## Hf4CN3 (space group #166), uniaxial strain ε = +1% along [0001]
PBEsol results
computed bandgap energy: 0.00 eV

## MoReO6 (space group #128)
r2SCAN+rVV10 results
remark: doubtful: the cells may differ in a second way, such as a distortion that only some of them made, so their differences needn't come from the stated change
energy relative to the ordered P4212 structure: -2.580 meV per atom

## YLaO3 (space group #156)
MACE-MPA-0 (machine-learned potential) results
cell volume per atom: 15.3 Å³/atom

## InLaSb (space group #109), pressurized to 2 GPa
PBE results
unit-cell parameter a: 4.299 angstrom
c-axis length: 19.70 angstrom
volumetric mass density: 6.852 g cm⁻³
average distance from each atom to its closest neighbor: 3.022 angstrom
shortest In–neighbor distance in the first coordination shell: 2.883 angstrom
maximum first-shell In–neighbour separation r_max: 3.003 angstrom

## GeSi6C7 (space group #160)
PBE results
cell volume per atom: 10.7 Å³/atom

## Ga2Tl2SeTe3 (space group #42), uniaxial strain ε = +1.5% along [100]
MACE-MPA-0 (machine-learned potential) results
cell volume per atom: 31.9 Å³/atom

## SnHfS2Se2, sheet, uniaxially strained in-plane by -2%, normal to a shortest lattice vector
MS2 results
remark: doubtful
ionisation energy: 6.22 eV

## Hg2CoHf3Y3 (space group #38)
PET-OMat-S (machine-learned potential) results
formation energy from the elements: -0.22 eV/atom

## NiCoIn (space group P63/mmc)
PBEsol results
net spin moment: 0.19 μB/atom

## ordered CdSe0.2Te0.8 (space group #44)
Stillinger-Weber (force field) results
isotropic shear modulus μ (Hill approximation): 21.51 GPa
E_VRH: 55.57 GPa
Voigt-Reuss-Hill Poisson ratio ν_VRH: 0.292
polycrystalline P-wave velocity: 3.533 km s⁻¹
isotropic aggregate V_S: 1.916 km s⁻¹
θ_D from the mean sound velocity: 199.2 K

## Tl3MnReO8 (space group Cm)
PBE+U results
unit-cell parameter a: 10.41 angstrom
lattice constant b: 6.178 angstrom
c-axis length: 8.429 angstrom
β angle of the conventional unit cell: 115.3 deg

## LiCO2 (space group #14)
PBEsol results
formation energy from the elements: -1.67 eV/atom
observed: formation enthalpy -1375 kJ/mol for Li2C2O4 (powder, 298.15 K, solution calorimetry)